First-principles data

Q: What does DFT-HSE06 give for Al2SbBi (space group R3m, #160)?
A: The calculated energy gap is 1.17 eV.

Task: estimate the PET-MAD-S 1.6+D3(BJ) (machine-learned potential) result for Ga2SeS (space group P-6m2, #187).
Answer: elastic constant C44 10.00 GPa and Poisson's ratio from the Hill-averaged bulk and shear moduli 0.251

Q: What does DFT (LDA) give for Sn2Ge2S3Se3 (space group C2/m) (remark: doubtful: it includes the strain energy of another functional's geometry)?
A: The formation enthalpy is -0.34 eV per atom.

Q: What does WC give for MnFe2Pd3 (space group P4/mmm, #123) (under +4.5% shear between [001] and [100])?
A: The calculated energy gap is 0.00 eV.

Q: What does DFT-PBEsol give for Hg6SSe5 (space group P3m1) (remark: doubtful)?
A: The G_VRH is 13.15 GPa, the VRH Young's modulus is 36.40 GPa, the elastic constant C11 is 70.04 GPa, the elastic constant C12 is 48.09 GPa, the elastic constant C13 is 37.42 GPa and the elastic constant C33 is 83.87 GPa.

Task: estimate the GFN1-xTB (tight binding) result for MoSSe (space group Cm, #8) (+1% isotropic strain within the (100) plane) (remark: doubtful: it relaxed to a cell whose proportions differ from the given one's by over 8%).
Answer: cell volume per atom 19.4 A^3/atom

Q: What does DFT-PBE give for SnGeSi2O8 (space group Pmmm, #47)?
A: The calculated energy gap is 1.79 eV.

Task: estimate the rSCAN result for WMoSb2 (space group P-6m2).
Answer: calculated energy gap 0.00 eV

Task: estimate the DFT (LDA) result for RuCoNi2 (space group F-43m, #216).
Answer: magnetization M 0.82 μB per atom

Q: What does GFN1-xTB (tight binding) give for anatase TiO2 (-0.75% isotropic strain within the (001) plane)?
A: The cell volume per atom is 10.1 A^3/atom.
Experimentally, unstrained TiO2 (I41/amd) has a volume of 11.37 Å³/atom (298 K, diffraction).

Task: estimate the SevenNet-l3i5 (machine-learned potential) result for HfZrNb2O8 (space group P422, #89).
Answer: elastic constant C11 228.9 GPa, elastic constant C12 192.8 GPa, elastic constant C13 128.4 GPa, elastic constant C33 337.2 GPa and elastic constant C44 -46.66 GPa

Task: estimate the DFT-PBE result for cubic Ag2O (space group Pn-3m) (-2.4% biaxial strain in the (001) plane).
Answer: elastic strain energy 0.779 meV per atom and average in-plane stress (σxx + σyy)/2 (tensile > 0) -0.290 GPa